First-principles data

aurivilliusite (Hg<sub>2</sub>IO) by r²SCAN+rVV10 -> atomic volume 25.2 Å3/atom; vs expt.: volume 25.21 Å³/atom (diffraction)
Be10O7N2 in R3m by DFT (PBE) -> atomic volume 7.0 Å3/atom
LiNiN in Pmc21 by r2SCAN meta-GGA -> atomic volume 12.7 Å3/atom
ClH<sub>5</sub>O<sub>2</sub>Si<sub>2</sub> in P1 by r²SCAN+D4 -> atomic volume 13.8 Å3/atom